First-principles data

Experiment gives Ga0.25Al0.75N (alloy, wurtzite, P63mc) a band gap of 5.25 eV (film, 300 K, deep-UV photoluminescence). When ordered Ga0.25Al0.75N (P-4m2) (-1.2% biaxial strain in the (001) plane) is calculated with sX-LDA, the calculated band-gap energy is 4.13 eV. We ran PBEsol on NaY2AgSe4 (P2/m) (-2% uniaxial strain along [010]) (remark: without LO-TO splitting) and found that its ω_max(Γ) is 220 cm-1. We ran PET-MAD-S 1.6+D3(BJ) (machine-learned potential) on GaAlN2 (P4/mmm) (+1.5% uniaxial strain along [100]) and found that its energy relative to the unstrained structure is 2.851 meV atom⁻¹ and its σ (uniaxial, tension positive) is 6.856 GPa. We ran r²SCAN+D3(BJ) on HfPtSe2Te2 (Pm) and found that its mass density is 8.370 g/cm³, its mean nearest-neighbor separation is 2.607 Å, its unit cell dimension a is 6.345 Å, its cell length b is 3.853 Å, its unit cell dimension c is 6.385 Å and its ∠(a, c) of the conventional cell is 91.36 deg. When W3IrPt2 (P4/mmm) is calculated with PET-OMat-S (machine-learned potential), the mean atomic volume is 15.5 Å^3/atom. When InAlPSb (R3m) (+2.4% uniaxial strain along [1-100], other dimensions held) is calculated with PBEsol (remark: doubtful: differences from other cells or methods may come from unequal k-meshes, smearings or other settings; without LO-TO splitting), the ω_max(Γ) is 411 cm-1. We ran vdW-DF on HfMo2O8 (P-3m1) (-3.6% biaxial strain in the (0001) plane) and found that its energy relative to the unstrained structure is 15.57 meV atom⁻¹ and its ⟨σ∥⟩ (tension positive) is -4.114 GPa. When K4H2ClBr (P2/m) (at 2 GPa) is calculated with LDA, the mean atomic volume is 23.4 Å^3/atom. Experimentally, unstrained BNbO4 (I41/amd) has a volume of 8.81 Å³/atom (diffraction). We ran SevenNet-0 (machine-learned potential) on BNbO4 (F-43m) (-1% biaxial strain in the (001) plane) and found that its mean atomic volume is 18.6 Å^3/atom. When BaMgBiBr (R-3m) is calculated with PET-OMAD-S (machine-learned potential), the bulk elastic modulus is 29 GPa. When BeCdGeS3O (P1) (+2% biaxial strain in the (010) plane) is calculated with r2SCAN, the unit cell dimension a is 5.354 Å, the cell length b is 5.449 Å, the unit cell dimension c is 5.896 Å, the mass density is 3.784 g/cm³, the mean nearest-neighbor separation is 1.962 Å and the minimum first-shell coordination distance d_min of Be is 1.581 Å. When Mg2ZnCdPt2O8 (Imm2) (+1% uniaxial strain along [010], other dimensions held) is calculated with r2SCAN, the mean nearest-neighbor separation is 2.017 Å, the minimum first-shell coordination distance d_min of Mg is 2.032 Å and the maximum first-shell bond length around magnesium is 2.146 Å. We ran SCAN+rVV10 on Hf2Co (I4/mcm) and found that its mean atomic volume is 17.2 Å^3/atom. When Li7O2Cl3 (I4/mmm) is calculated with PBEsol, the calculated band-gap energy is 4.94 eV. We ran EAM (force field) on ordered TaW0.5Mo0.5 (F-43m) and found that its longitudinal sound velocity vl (polycrystalline) is 4.806 km/s, its polycrystalline transverse sound velocity is 2.492 km/s and its θD from the mean sound velocity is 324.7 K. We ran r²SCAN+D3(BJ) on Mg2Al2Se3Te2 (P-3m1) (remark: doubtful: two programs disagree under rVV10) and found that its mh* (harmonic average over directions) is 0.703 m₀. When Mg3La (Pm-3m) is calculated with WC (remark: without LO-TO splitting), the ω_max(Γ) is 220 cm-1. When BiAsSe (C2/m) (at 0.5 GPa) is calculated with HSE06+D3(BJ), the calculated band-gap energy is 0.00 eV. When Sc2Ga (I4/mmm) is calculated with SCAN, the calculated band-gap energy is 0.00 eV. We ran N12 on CuAlI4 (I-4) and found that its low-frequency dielectric constant is 5.2. We ran SevenNet-0 (machine-learned potential) on Th2NBiO (P3m1) and found that its formation enthalpy is -2.10 eV atom⁻¹. We ran HSE06 on AuPt2Zn (P4/mmm) and found that its bulk elastic modulus is 193 GPa. When LaRhAs (I41md) (-2.25% biaxial strain in the (001) plane) is calculated with r2SCAN (remark: without LO-TO splitting), the ω_max(Γ) is 239 cm-1. When CrB-type YSi (-1.6% uniaxial strain along [100]) is calculated with HSE06, the lowest optical phonon frequency at Γ (imaginary shown as negative) is 158.4 cm-1. We ran PBEsol on PdGe (P213) (on the lattice of NiGe) and found that its lowest optical phonon frequency at Γ (imaginary shown as negative) is 86.28 cm-1. We ran HSE06 on ZrRuAl (Cmcm) and found that its calculated band-gap energy is 0.00 eV. In the lab, AgAlSe2 (I-42d) shows a volume of 23.83 Å³/atom (diffraction). When AgAlSe2 (R-3m) is calculated with optB88-vdW, the mean atomic volume is 23.6 Å^3/atom. We ran PBEsol on Ti2WC2 (R3m) and found that its formation enthalpy is -0.69 eV atom⁻¹. When La3Sc2P4As (Immm) is calculated with SevenNet-l3i5 (machine-learned potential), the formation enthalpy is -1.46 eV atom⁻¹. When CsYMgSe3 (Cmcm) is calculated with optB88-vdW (remark: doubtful), the electron effective mass m* is 0.82 m₀. When δ-Al3Ni2 (P-3m1) (-3% uniaxial strain along [11-20]) is calculated with MACE-MPA-0 (machine-learned potential), the mean atomic volume is 13.6 Å^3/atom. When ordered Cs0.5Rb0.5Al0.5In0.5O2 (P2/m) is calculated with HSE06, the calculated direct band gap is 4.088 eV.